Simulation summary

LiCa3MgB3N6 (space group R-3m), +2.4% biaxial strain in the (0001) plane by PBEsol => volume 12.2 Å3/atom
trigonal intermetallic TaVMo (space group P3m1) by PBE => volume 15.9 Å3/atom
cubic lithium cobalt chloride Li₆CoCl₈ (space group Fm-3m), biaxial ε∥ = -0.8%, (111) plane by PBEsol => volume 17.2 Å3/atom; vs measured: unstrained Li6CoCl8 (Fm-3m): volume = 17.99 Å³/atom (diffraction)
orthorhombic ZnHgSeTe (space group Amm2) by PBEsol => volume 24.9 Å3/atom
Si3GeSn2 (space group Imm2), +2% uniaxial strain along [010] by PBEsol => volume 25.2 Å3/atom
hexagonal ordered W₀.₇₅Mo₀.₂₅S₂ (space group P-6m2), +1.2% [0001] uniaxial strain by GFN1-xTB (tight binding) => volume 17.3 Å3/atom
Si2N2O (space group Cmc21), +1.2% uniaxial strain along [010] by PBE => volume 12.3 Å3/atom; vs measured: unstrained Si2N2O (Cmc21): volume = 11.81 Å³/atom (diffraction)
orthorhombic intermetallic Re₃Cr₃Pt₂ (space group Amm2) by PET-OMat-S (machine-learned potential) => volume 14.1 Å3/atom